First-principles data

1. hawleyite (cadmium sulphide): r2SCAN+D4 volume per atom 25.1 A^3/atom [experiment: volume = 24.81 Å³/atom (diffraction)]
2. hexagonal close-packed technetium: rVV10 a 2.775 Å, c-axis length 4.447 Å [experiment: a = 2.735, c = 4.391 Å (hexagonal)]
3. hexagonal MnPtGa (P6$_3$/mmc): OFR2 a 4.294 Å, c-axis length 5.486 Å [experiment: a = 4.328, c = 5.576 Å (diffraction)]
4. rock-salt YS (Fm-3m): PBE a 5.529 Å [experiment: a = 5.496 Å (cubic)]
5. BaFe2Se3 (Pnma): r2SCAN calculated direct band gap 0.97 eV [experiment: band gap = 0.25 eV (single crystal, 300 K, optical conductivity onset from reflectivity)]
6. lutetium monosilicide (LuSi) (Cmcm): RPBE volume per atom 20.5 A^3/atom
7. RbAg$_2$SbS$_4$ (P3$_2$21): revPBE+D3 ΔH$_f$ -0.36 eV/atom
8. pyrite-type cobalt diselenide: vdW-DF-cx ΔH$_f$ -0.35 eV/atom [experiment: formation enthalpy = -92.5 kJ/mol (298.15 K, from cell measurements at 343 to 431 K, electrochemical cell)]
9. szomolnokite (FeSO$_4$·H$_2$O) (C2/c): PBE, Reuss's bound, as under hydrostatic pressure bulk modulus K 42 GPa [experiment: bulk modulus = 45.2 GPa (high-pressure XRD)]
10. pyrite-type RuS2 (Pa-3): vdW-DF3-opt2 a 5.629 Å [experiment: a = 5.59 Å (pyrite)]
11. ScF3 (Pm-3m): BLYP (remark: of the electrons alone, at long wavelengths) index of refraction 1.49, birefringence 0.000 [experiment: refractive index = 1.401 (at 589 nm)]
12. orthorhombic potassium thioantimonate: HSE06, corrected for spin-orbit coupling calculated band-gap energy 3.43 eV
13. alpha-strontium aluminate: HSE06+D3 volume per atom 13.3 A^3/atom [experiment: volume = 13.71 Å³/atom (diffraction)]
14. O3-LiVO$_2$: HSE06+D3 calculated band-gap energy 2.28 eV
15. CdI2-type MgI2 (P-3m1): r2SCANh calculated band-gap energy 4.80 eV
16. MnP-type nickel monosilicide: r2SCAN-L a 5.159 Å, lattice parameter b 3.336 Å, c-axis length 5.633 Å [experiment: a = 5.173, b = 3.338, c = 5.605 Å (diffraction, on the paper's own axes)]
17. NaCl-type sodium bromide: HSE06 ω$_{TO}$(Γ) 126 cm^-1 [experiment: zone-centre TO phonon = 135 cm⁻¹ (far-infrared spectroscopy)]
18. C14 Laves phase TiCr$_2$: r2SCAN+rVV10 C33 314 GPa, C44 59.5 GPa, C66 94.1 GPa
19. Tm2CdS4 (Fd-3m): optB88-vdW a 11.142 Å [experiment: a = 11.085 Å (spinel)]
20. delta-AuSn (P63/mmc): PBE+D3 volume per atom 22.9 A^3/atom [experiment: volume = 22.35 Å³/atom (diffraction)]
21. m-hafnia, on the r2SCAN structure: HISS calculated direct band gap 6.59 eV [experiment: smallest direct gap = 5.61 eV (monoclinic, powder, 300 K, diffuse reflectance)]
22. antifluorite K2O (Fm-3m): rVV10 ΔH$_f$ -1.24 eV/atom [experiment: formation enthalpy = -363.2 kJ/mol (antifluorite, 298 K)]
23. NaInSe$_2$ (sodium indium selenide) (R-3m): PBEsol ΔH$_f$ -0.80 eV/atom
24. manganese(II) sulfate (MnSO$_4$) (Cmcm): HSE06+D3 (remark: D3 may have made this false) a 5.262 Å, lattice parameter b 7.999 Å, c-axis length 6.750 Å [experiment: a = 5.267, b = 8.046, c = 6.848 Å (diffraction, on the paper's own axes)]
25. LaSbS$_2$Br$_2$ (P2$_1$/c): vdW-DF3-opt2 ΔH$_f$ -1.38 eV/atom
26. cubic barium tin oxide: r2SCAN0 a 4.101 Å [experiment: a = 4.115 Å (cubic perovskite)]
27. perovskite samarium chromite: BEEF-vdW longitudinal sound velocity 6.41 km/s, speed of sound (shear) 3.54 km/s, θ$_D$ 516 K
28. KBiSe2 (R-3m): r2SCAN0 a 4.256 Å, c-axis length 23.067 Å [experiment: a = 4.264, c = 23.029 Å (298 K, synchrotron powder diffraction)]
29. B2 cobalt aluminide (Pm-3m): vdW-DF2 a 2.891 Å [experiment: a = 2.85 Å (CsCl type)]
30. spinel mercury indium sulfide: MS2 volume per atom 23.3 A^3/atom [experiment: volume = 22.57 Å³/atom (diffraction)]
31. potassium peroxide (K$_2$O$_2$) (Cmce): BLYP ΔH$_f$ -1.15 eV/atom [experiment: formation enthalpy = -494.1 kJ/mol (298.15 K)]
32. Bi2WO6 (Pca21): revTPSS ΔH$_f$ -1.71 eV/atom [experiment: formation enthalpy = -1441 kJ/mol (oxide-melt solution calorimetry)]